{"formula": "ZnS", "sg": "#186", "case": "initial structure: P63mc, variant 1", "xc": "Stillinger-Weber (force field)", "mean atomic volume [Å³/atom]": 19.7, "lab value": "volume 19.78 Å³/atom (16-layer polytype, diffraction)"}
{"formula": "Sr2CuO2Br2", "sg": "I4/mmm", "xc": "PBE+D3(BJ)", "mean atomic volume [Å³/atom]": 19.5, "lab value": "volume 19.50 Å³/atom (diffraction)"}
{"formula": "TaSnS2Te2", "sg": "#187", "xc": "rev-vdW-DF2", "mean atomic volume [Å³/atom]": 24.5}
{"formula": "V5SnN6", "sg": "#12", "xc": "PET-OMat-S (machine-learned potential)", "mean atomic volume [Å³/atom]": 9.6}
{"formula": "In6Sb5N", "sg": "P31m", "case": "-1.2% biaxial strain in the (0001) plane", "xc": "PBEsol", "mean atomic volume [Å³/atom]": 29.8}
{"formula": "ZrNi4Zn", "sg": "#216", "case": "+1.6% axial strain in the [001] direction", "xc": "SevenNet-0 (machine-learned potential)", "mean atomic volume [Å³/atom]": 13.0}
{"formula": "Cu2InGaTe4", "sg": "#82", "xc": "r2SCAN", "mean atomic volume [Å³/atom]": 28.8}
{"formula": "InP", "case": "biaxial ε∥ = +2.4%, (110) plane", "xc": "Vashishta (force field)", "mean atomic volume [Å³/atom]": 26.0, "lab value": "unstrained InP (F-43m): volume 25.41 Å³/atom (diffraction)"}
{"formula": "m-HfO2", "case": "biaxial ε∥ = +1.5%, (100) plane", "xc": "PBE", "mean atomic volume [Å³/atom]": 12.1, "lab value": "unstrained HfO2 (P21/c): volume 11.53 Å³/atom (diffraction)"}
{"formula": "NaLiCu2Se2", "sg": "#99", "case": "-3% axial strain in the [001] direction", "xc": "MACE-MPA-0 (machine-learned potential)", "mean atomic volume [Å³/atom]": 18.1}
{"formula": "MnFePtCo", "sg": "#47", "xc": "rSCAN", "mean atomic volume [Å³/atom]": 13.2}
{"formula": "RbAuSe", "sg": "Cmcm", "case": "+4.5% biaxial strain in the (001) plane", "xc": "PBEsol", "mean atomic volume [Å³/atom]": 33.8, "lab value": "unstrained RbAuSe (Cmcm): volume 31.76 Å³/atom (diffraction)"}
{"formula": "AgAu2Sn", "sg": "F-43m", "xc": "r2SCAN", "mean atomic volume [Å³/atom]": 19.1}
{"formula": "FeB-type HfSi", "sg": "#62", "case": "-0.5% axial strain in the [100] direction", "xc": "PBE", "mean atomic volume [Å³/atom]": 17.1, "lab value": "unstrained HfSi (Pnma): volume 16.97 Å³/atom (diffraction)"}
{"formula": "NiPtCd2Al8", "sg": "P2/m", "xc": "MACE-MPA-0 (machine-learned potential)", "mean atomic volume [Å³/atom]": 18.6}
{"formula": "ZrNbN2", "sg": "#187", "case": "biaxial ε∥ = -0.5%, (0001) plane", "xc": "r2SCAN", "mean atomic volume [Å³/atom]": 11.3}
{"formula": "Y2TaNbO8", "sg": "C2", "case": "+3% uniaxial strain along [010]", "xc": "MACE-MPA-0 (machine-learned potential)", "mean atomic volume [Å³/atom]": 13.0}
{"formula": "SnSi2C3", "sg": "#44", "xc": "PET-OMAD-S (machine-learned potential)", "mean atomic volume [Å³/atom]": 14.3}
{"formula": "AgCu5I6", "sg": "#6", "case": "-0.75% axial strain in the [010] direction", "xc": "GFN1-xTB (tight binding)", "mean atomic volume [Å³/atom]": 30.6}
{"formula": "Cd4SSe3", "sg": "#6", "xc": "PBE", "mean atomic volume [Å³/atom]": 28.9}
{"formula": "cubic perovskite CsCaF3", "sg": "#221", "xc": "WC", "mean atomic volume [Å³/atom]": 18.1}
{"formula": "NaGe5", "sg": "P-421m", "case": "-2% uniaxial strain along [110]", "xc": "MACE-MPA-0 (machine-learned potential)", "mean atomic volume [Å³/atom]": 21.6}
{"formula": "tetragonal SrHfO3", "sg": "#140", "xc": "r2SCAN", "mean atomic volume [Å³/atom]": 13.6}
{"formula": "CoVO4", "sg": "#65", "case": "biaxial ε∥ = +0.5%, (010) plane", "xc": "CHGNet 0.3.0 (machine-learned potential)", "mean atomic volume [Å³/atom]": 10.1}